{"compound": "cadmium fluoride", "space_group": "P4₂/mnm, #136", "method": "PET-OMat-S (machine-learned potential)", "κl,avg (300 K) [W/(m K)]": 4.527, "basal-plane (⊥ c) lattice thermal conductivity at T = 300 K [W/(m K)]": 3.974, "κL along the c axis at 300 K [W/(m K)]": 5.632, "Tr(κL)/3 at 300 K with zero isotopic mass variance [W/(m K)]": 4.549, "expt.": "CdF2 (Fm-3m): thermal conductivity 4.3 W/(m K) (300 K), thermal conductivity 4.4 W/(m K) (300 K, steady-state longitudinal heat flow)"}